tetragonal Ti₃Pt₂Au (#123), on the lattice of Sc3Pt2Au
functional: PBEsol
net spin moment: 0.14 μ_B/atom

Co4N (Pm-3m)
functional: vdW-DF-cx
net spin moment: 1.22 μ_B/atom

Heusler-type Mn₃Si
functional: LDA
net spin moment: 0.32 μ_B/atom

orthorhombic Cu₂Si₂S₃O₃ (#25)
functional: TM
net spin moment: 0.04 μ_B/atom

Sr2TiRuO6 (Fm-3m)
functional: WC
net spin moment: 0.20 μ_B/atom

MnNi2Al (Fm-3m)
functional: PBEsol
net spin moment: 1.00 μ_B/atom

wolframite-type NiMoO₄, +1% biaxial strain in the (010) plane
functional: r²SCAN
remark: not the ground state
net spin moment: 0.33 μ_B/atom

Heusler TaCo₂Ga, -1.2% biaxial strain in the (001) plane
functional: HSE06
net spin moment: 0.50 μ_B/atom

tetragonal GdRh₂In (#139)
functional: HISS
net spin moment: 1.77 μ_B/atom

triclinic Fe₈Ga₂AlZn (#2)
functional: HSEsol
net spin moment: 1.72 μ_B/atom

MnFePt4Ni4 (P2/m)
functional: HSE06
remark: not the ground state
net spin moment: 1.19 μ_B/atom

MnFe7N2 (I4/mmm)
functional: MS-B86bl
net spin moment: 2.16 μ_B/atom

Fe2Si (P-3m1), +1% biaxial strain in the (0001) plane
functional: HSE06
remark: doubtful: the cells may be in different spin or electronic states, so their differences needn't come from the stated change
net spin moment: 1.69 μ_B/atom

rhombohedral CaMnSi₂O₆ (#148), -3% uniaxial strain along [11-20]
functional: PBEsol+SOC
net spin moment: 0.50 μ_B/atom

tetragonal MnPt₈ (#139)
functional: rev-vdW-DF2
net spin moment: 0.51 μ_B/atom

tetragonal PdNi₂Zn (#123)
functional: r²SCAN+rVV10
net spin moment: 0.35 μ_B/atom

tetragonal LuZrTi₄Co₆ (#139)
functional: PBEsol
net spin moment: 0.00 μ_B/atom

rhombohedral FeSnF₆ (#148)
functional: r²SCAN
net spin moment: 0.50 μ_B/atom

VSnS3Se (P3m1)
functional: HSE06+D3(BJ)
net spin moment: 0.18 μ_B/atom

monoclinic CrAu₄ (#12), +4.5% biaxial strain in the (001) plane
functional: LDA
net spin moment: 0.00 μ_B/atom

NiTa2O6 (C2/m)
functional: HSE06
net spin moment: 0.22 μ_B/atom

tetragonal LuCoPO (#129), +1.5% biaxial strain in the (001) plane
functional: HSE06
net spin moment: 0.16 μ_B/atom

MgMnPt2 (Pmmm), at 4.5 GPa
functional: PBEsol
net spin moment: 0.00 μ_B/atom

B2 NiMn
functional: r²SCAN+SOC
net spin moment: 2.38 μ_B/atom

L12 Fe3Pt (Pm-3m)
functional: rev-vdW-DF2
net spin moment: 2.11 μ_B/atom
experiment: saturation moment per atom 2.2 μB (Cu3Au (L1_2) type, ordered, extrapolated to 0 K, magnetization)

tetragonal CaFeRuGe₂ (#119)
functional: optB86b-vdW
net spin moment: 0.36 μ_B/atom

tetragonal FeAsSiO (#99)
functional: PBEsol+SOC
remark: not the ground state
net spin moment: 0.00 μ_B/atom

monoclinic Li₂CrOBr₅ (#8)
functional: PBEsol
net spin moment: 0.11 μ_B/atom

LaCoSi2 (Cmcm)
functional: PBEsol
net spin moment: 0.10 μ_B/atom

tetragonal FeCo₂NiN (#123)
functional: r²SCAN
net spin moment: 1.34 μ_B/atom

rhombohedral Hf₂CrMn₃ (#166), -1.5% uniaxial strain along [1-100]
functional: r²SCAN+rVV10
remark: doubtful
net spin moment: 0.57 μ_B/atom

cubic Mn₂CoAl (#216), +4.5% shear strain between [110] and [001]
functional: optB86b-vdW
remark: doubtful: the run may have ended in a false, metastable or unconverged electronic or spin state
net spin moment: 1.69 μ_B/atom
experiment: unstrained Mn2CoAl (F-43m): saturation moment per atom 0.515 μB (polycrystal, 5 K, SQUID VSM magnetisation)